Computed values

r2SCAN+D3(BJ) predicts that demicheleite-(Br) (BiSBr) has a calculated bandgap energy of 2.30 eV. In the lab, it shows an optical gap of 1.96 eV (optical absorption).
revPBE0 gives ZnInAlTe4 in I-4 a calculated smallest direct gap of 2.567 eV.
HISS gives Y2FeCoGe4 in C2 (+2.25% biaxial strain in the (001) plane, other dimensions held) an average DOS within approximately ±0.4 eV of the Fermi level of 0.401 states/eV per atom.
DFT (LDA) predicts that AsCl5 in P63/mmc (on the lattice of SbCl5) has a calculated smallest direct gap of 0.849 eV.
DFT (PBEsol) predicts that lanthanum manganese aluminum oxide (La2MnAlO6) in P4/mmm, #123 (remark: doubtful) has a B0 of 201 GPa.
r2SCAN+D3(BJ) predicts that ordered Hf0.5Zr0.5Se3 in Pm, #6 has an average distance from the Se site to its first coordination shell of 2.647 angstrom.
optB88-vdW predicts that ordered Ga0.875Al0.125Te in P3m1, #156 (remark: doubtful: it includes the strain energy of another functional's geometry) has an E_f of -0.36 eV/atom.
hybrid DFT (HSE06) predicts that Ca3GeO in Imma, #74 (+1.5% [010] uniaxial strain) has a calculated smallest direct gap of 0.548 eV, a strain energy of 1.696 meV atom⁻¹ and a uniaxial stress σ (positive in tension) of 1.688 GPa. In the lab, unstrained Ca3GeO (Imma) shows a band gap of 0.8 eV (powder, diffuse reflectance).
DFT (PBEsol) gives B4NP2As in Pmm2, #25 (remark: without LO-TO splitting) a highest-frequency Γ mode without LO–TO splitting of 865 cm^-1.
DFT (r2SCAN) gives ordered CuBS1.5Se0.5 in Pc, #7 (under uniaxial strain of +3% in the [100] direction, other dimensions fixed) a threshold energy for strong absorption (10 per micrometer) of 2.963 eV, a reflectivity at 589 nm of 26.98 %, a refractive index at 589 nm of 3.161, an extinction coefficient κ (λ = 589 nm) of 0.001, a refractive index at 193 nm of 2.760 and an extinction coefficient κ (λ = 193 nm) of 1.316.
DFT (r2SCAN) gives ordered Sn0.4375Ge0.4375Si0.125 in P3m1, #156 ((10-10) plane strained biaxially by -3%, remaining dimensions unchanged) a calculated bandgap energy of 0.00 eV.
DFT (r2SCAN) gives strontium vanadium fluoride (SrVF6) in R-3m, #166 (in the unit cell of BaVF6) a net magnetic moment μ of 0.12 Bohr magnetons per atom.
hybrid DFT (HSE06) predicts that ordered Ba0.5Sr0.5Se0.75Te0.25 in I4/mmm, #139 (at 4 GPa) has a ΔV/V of -8.388 %.
PET-OMat-S (machine-learned potential) predicts that vanadium selenide (VSe) in P63/mmc, #194 (biaxially strained by -1% in the (0001) plane) (remark: not the ground state) has a V/N of 17.7 Å³ per atom. Experimentally, unstrained VSe (P63/mmc) has a volume of 16.59 Å³/atom (diffraction).
DFT (PBEsol) gives B6NP4As in P3m1, #156 an E_f of -0.23 eV/atom.
r2SCAN+D3(BJ) gives tantalum tungsten vanadium sulfide (TaWV2S8) in P3m1, #156 a B0 of 54 GPa.
DFT (PBEsol) predicts that the Lu-Co-Sn compound Lu4Co2Sn5 in C2/m, #12 has a V/N of 21.5 Å³ per atom.
PET-OMat-S (machine-learned potential) gives rubidium tantalum chloride (RbTaCl6) in C2/m, #12 an E_f of -1.77 eV/atom. Measurements on RbTaCl6 (phase not stated) find a formation enthalpy of -1363.9 kJ/mol (single crystal, 298 K).
DFT (r2SCAN) gives the Ti-Co-Ni compound Ti4CoNi3 in P-1, #2 (P-1 chemical order, 50% hetero-pairs) a V/N of 13.3 Å³ per atom.
DFT (PBEsol) gives lutetium iridium silicide (LuIrSi3) in I4mm, #107 a density of 9.099 g/cm³, a mean nearest-neighbour distance of 2.462 angstrom, a cell parameter a of 4.113 angstrom, a unit-cell parameter c of 9.740 angstrom and an average nearest-neighbor distance at the 17-coordinate Lu site of 3.179 angstrom.
DFT (r2SCAN) predicts that Cs3RbIr2Cl2Br10 in Pmm2 (at 4 GPa) has a V/N of 27.8 Å³ per atom.
hybrid DFT (HSE06) gives hafnium selenide (Hf5Se4) in I4/m, #87 an average DOS within approximately ±0.2 eV of the Fermi level of 0.307 states/eV per atom.
hybrid DFT (HSE06) predicts that Cs2AgBiCl6 double perovskite in Fm-3m, #225 has a cell parameter a of 10.89 angstrom, a density of 4.090 g/cm³, a mean nearest-neighbour distance of 2.937 angstrom, a shortest Ag–neighbor distance in the first coordination shell of 2.742 angstrom and a longest center-to-vertex distance in the Ag coordination polyhedron of 2.742 angstrom. Measurements on it find a = 10.793 Å (cubic double perovskite, single crystal, 298 K, single-crystal X-ray diffraction).
DFT (PBEsol) predicts that KRbCd2Sb2Cl12 in C2 (remark: doubtful) has a me* of 1.05 m₀.
DFT (LDA) gives lithium bismuth niobium oxide (LiBi4Nb3O14) in C2/c, #15 (+1.5% shear deformation between [001] and [010]) a harmonic average of the effective mass of holes over crystal directions of 1.271 m₀.
DFT (PBEsol) gives Fe3Sn in P63/mmc (+1% biaxial strain in the (10-10) plane) a net magnetic moment μ of 1.65 Bohr magnetons per atom. Experimentally, Fe3Sn (P63/mmc) has a net moment of 1.7 μB/atom (at 2 K, by SQUID magnetometry, on a single crystal).
EAM (force field) gives Fe2Co2Pd5Au3 in Cm (remark: without LO-TO splitting) a highest-frequency Γ mode without LO–TO splitting of 222 cm^-1.
DFT (PBEsol) gives lead manganese fluoride (PbMn2F6) in P-31m, #162 an elastic constant C44 of 31.26 GPa, a largest atomic spin magnetic moment of 4.540 Bohr magnetons, a magnetocrystalline anisotropy K per atom (K > 0 for an easy axis) of -0.023 meV atom⁻¹, a MAE density (easy axis if positive) of -0.245 MJ/m³, a local orbital moment on the most magnetic species of 0.001 Bohr magnetons and a ν_VRH of 0.363.
OFR2 predicts that lanthanum platinum indium oxide (LaPtInO6) in P312, #149 has an average DOS within approximately ±0.2 eV of the Fermi level of 0.808 states/eV per atom.
DFT (PBEsol) gives Ba2MgSeO6 in Fm-3m, #225 an optical transition energy (median) of 9.008 eV.
DFT (PBEsol) predicts that Ga8Te3Se in Amm2 has a min. optical phonon freq. at Γ (imag. as negative) of -53.07 cm^-1.
optB86b-vdW gives ruthenium nickel platinum silicide (Ru2NiPtSi2) in P4/mmm, #123 an elastic constant C33 of 364.1 GPa, an elastic constant C44 of 101.2 GPa, a ν_VRH of 0.321, a polycrystalline longitudinal sound velocity of 5.676 km s⁻¹, a polycrystalline shear wave velocity of 2.912 km s⁻¹ and a Debye temperature from elastic constants of 414.2 K.